Simulation summary

trigonal NbW3Se7Te (P3m1)
functional: GFN1-xTB (tight binding)
elastic stiffness c33: 100.1 GPa
elastic stiffness c44: 18.77 GPa
Poisson's ratio (Hill): 0.269

monoclinic C4H8N2S2 (C2/c)
functional: rVV10
cell volume per atom: 9.4 Å³ per atom
experimental value: volume 9.57 Å³/atom (273 K, diffraction)

monoclinic Li2CaY3S6 (C2/m)
functional: DFT-PBEsol
cell volume per atom: 20.2 Å³ per atom

monoclinic Hf3Zr2CrN6 (P2/m)
functional: DFT-PBEsol
enthalpy of formation: -1.69 eV atom⁻¹